DFT results

DFT-PBEsol gives NbSi2Ti (Immm, No. 71) ((001) plane strained biaxially by -0.5%) an electronic DOS in a window of about ±0.2 eV centered on the Fermi energy of 0.490 states/eV per atom, a mean Fermi velocity ⟨vF⟩ of 5.413 10⁵ m/s, an energy difference ΔE with respect to the unstrained lattice of 0.438 meV atom⁻¹ and an average in-plane stress (tensile positive) of -0.841 GPa.
DFT-PBE predicts that CoCuSn2 (P-6m2) has a formation enthalpy of -0.01 eV/atom.
PBE0@PBE gives anatase-type O2Zr a calculated E_gap of 6.64 eV. When O2Zr (phase not stated) is measured, the band gap is 5.8 eV.
PBE+D3 gives rock-salt InTe an average volume per atom of 30.3 Å3/atom. Measurements on it find a volume of 29.22 Å³/atom (diffraction).